[PBEsol] monoclinic Pb6S5 in C2/m, (110)-oriented surface, 17.6 Å thick: work function = 3.24 eV
[BEEF-vdW] monoclinic Co4Fe3Ni5 in P2/m, neutral Ni-site vacancy (VNi) (site 1 of 3), 24-atom host supercell: electronic density of states near the Fermi level (within about 0.4 eV) = 0.858 states/eV per atom, spin polarization ratio near the Fermi energy = -55.90 %, total spin magnetic moment of the cell = 34.59 Bohr magnetons, maximum local spin moment = 2.768 Bohr magnetons
[r2SCAN+D3(BJ)-ATM+SOC] tetragonal CuPt2Zn in P4/mmm, substitutional Li on the Cu site (LiCu), 1 out of 8: substitution energy = -0.89 eV
[PBEsol] RuCo4Al5 in P4/mmm: electronic density of states near the Fermi level (within about 0.2 eV) = 0.387 states/eV per atom, Hill-averaged shear modulus GH = 124.8 GPa, E_Hill = 309.3 GPa, stiffness matrix element C11 = 324.5 GPa, stiffness matrix element C12 = 131.0 GPa, stiffness matrix element C13 = 130.6 GPa
[HSE06] orthorhombic Cu4La3P4 in Immm, neutral C at an interstitial site (C_i), 33-atom host supercell: electronic density of states near the Fermi level (within about 0.4 eV) = 0.238 states/eV per atom
[PBEsol] tetragonal ordered Hf0.5Ti1.5Cu in P4mm: stiffness matrix element C33 = 172.8 GPa, stiffness matrix element C44 = 82.55 GPa, Voigt-Reuss-Hill Poisson ratio ν_VRH = 0.314, longitudinal sound speed in the polycrystalline material = 5.152 km/s, aggregate shear-wave velocity VS = 2.684 km/s, elastic Debye temperature θD = 357.6 K
[HSE06] C54 titanium disilicide in Fddd, substitutional Re on the Si site (ReSi), 1 out of 24: electronic density of states near the Fermi level (within about 0.4 eV) = 0.300 states/eV per atom
[r2SCAN] monoclinic GaIn2Mg5 in C2/m, neutral Ga-site vacancy (VGa), 32-atom host supercell: average outward relaxation of the first-neighbor shell around the defect = 0.038 angstrom, maximum host-atom displacement Δr_max = 0.177 angstrom
[HSE06] monoclinic Ga2GeSn3Y4 in Cm: heat of formation = -0.71 eV/atom
[PBEsol] hexagonal Al3RhSn2Y3 in P-62m, (10-10)-oriented surface, 18.6 Å thick: work function = 3.48 eV
[PBEsol] rhombohedral CoCu3Ni3 in R3m, (11-20)-oriented surface, 4.9 Å thick: magnetic moment = 0.53 μ_B/atom
[r2SCAN] CsK3Sc2In2O8 in C2/m: effective mass of electrons = 0.37 mₑ
[HSE12s] RhPt2B in Pmmn, (100) surface, 6.9 Å film: theoretical bandgap energy = 0.00 eV
[WC] AlB2-type manganese diboride in P6/mmm: electronic density of states near the Fermi level (within about 0.4 eV) = 0.265 states/eV per atom, maximum local spin moment = 2.415 Bohr magnetons [experimental value: ordered moment 2.6 μB (powder, for Mn, neutron diffraction)]
[HSE06] Ba2PN3 in P-1, Pb substituting for Ba (11-fold site), 1 in 12: substitution energy = 2.92 eV
[r2SCAN] orthorhombic O5TaV in Pnma, substitutional Zn on the vanadium site (Zn_V), 1 out of 4 (remark: doubtful: the moment doesn't fit the electron count, so bands are partly filled on this k-mesh): total spin magnetic moment of the cell = 2.5 Bohr magnetons, maximum local spin moment = 1.028 Bohr magnetons